DFT results

Calculations on Mo1 Nb1 Se1 Te3 [P3m1] with r²SCAN+rVV10 yield a volume of 25 Å³/atom.

Calculations on Hf1 O3 Sr1 [Cmcm] with MACE-MPA-0 (machine-learned potential) yield a volume of 14 Å³/atom.

Calculations on Ba1 Ca1 Te3 Zn1 [Cmcm] with DFT (r2SCAN) yield a volume of 34 Å³/atom.

Calculations on Ca1 In2 Mg4 Sn2 Sr1 [Amm2] with hybrid DFT (HSE06) yield a volume of 27 Å³/atom.

Calculations on Fe1 S1 [P4/nmm] (uniaxial strain ∥ [100]: -2%) with HSE06+D3(BJ) yield a volume of 15 Å³/atom. When unstrained Fe1 S1 (P4/nmm) is measured, the volume is 17.03 Å³/atom (298 K, diffraction).

Calculations on Ca1 O4 Ru1 [I41/a] (-0.5% (001) biaxial strain) with hybrid DFT (HSE06) yield a volume of 13 Å³/atom.

With DFT (r2SCAN), we obtain for ordered Ge0.75Si0.25 [Pmma] (+3% (010) biaxial strain) a volume of 23 Å³/atom.

Calculations on Al1 Cu1 Ru2 [P4/mmm] with LAK yield a volume of 13 Å³/atom.